Calculated properties

HSE06 with spin-orbit coupling run on hexagonal NaSb3F10 (P63, #173) finished: HSE06 band gap including spin-orbit coupling = 6.14 eV, VBM spin splitting (HSE06) = 4 meV, HSE06 spin-splitting energy ΔE at the CBM = 0.000 meV, HSE06 Rashba coefficient αR at the CBM = 0.01 eV Å, valley splitting at the valence band maximum (HSE06) = 0.000 meV, HSE06 lowest direct band gap minus fundamental band gap, both including spin–orbit coupling = 0.01 eV [experiment: band gap = 5.0 eV]